DFT results

Sn$_{2}$PtS$_{2}$Se$_{4}$ in Cm, no. 8 by rev-vdW-DF2 => mean atomic volume 23.6 Å³ per atom
Sr$_{2}$Mn$_{3}$As$_{2}$O$_{2}$ in I4/mmm, no. 139 by DFT-PBEsol => mean atomic volume 15.6 Å³ per atom
Ag$_{2}$CuInS$_{4}$ (silver copper indium sulfide) in I$\bar{4}$, no. 82 by DFT-PBEsol => mean atomic volume 21.3 Å³ per atom
RbKMg6Cd2P6 in Fmm2 by DFT-PBEsol => mean atomic volume 23.7 Å³ per atom
Y2Pt4InGa in P-3m1 by DFT (r2SCAN) => mean atomic volume 19.5 Å³ per atom
SrYO$_{2}$I in I4mm, no. 107 by MACE-MPA-0+D3(BJ) (machine-learned potential) => mean atomic volume 22.2 Å³ per atom
Co-Pt-Ni compound Co$_{2}$Pt$_{2}$Ni$_{5}$ in C2/m, no. 12 by PET-OMat-S (machine-learned potential) => mean atomic volume 12.0 Å³ per atom
C3A (Ca$_{3}$Al$_{2}$O$_{6}$) in I4/mmm, no. 139 by r²SCAN+D4 => mean atomic volume 11.4 Å³ per atom; vs measured: Ca3Al2O6 (Pm-3m): volume = 13.43 Å³/atom (diffraction)
TaFeGe (tantalum iron germanide) in P6$_{3}$mc, no. 186 by PET-OMat-S (machine-learned potential) => mean atomic volume 14.7 Å³ per atom
Hf-Zr-Co-In compound Hf$_{2}$Zr$_{4}$CoIn$_{2}$ in Amm2, no. 38 by PET-OMat-S (machine-learned potential) => mean atomic volume 21.3 Å³ per atom
Sc$_{2}$Ag$_{2}$C (scandium silver carbide) in R$\bar{3}$m, no. 166 by DFT-PBEsol => mean atomic volume 16.7 Å³ per atom
Cr-Rh compound Cr$_{3}$Rh$_{4}$ in C2/m, no. 12 by MACE-MPA-0 (machine-learned potential) => mean atomic volume 13.4 Å³ per atom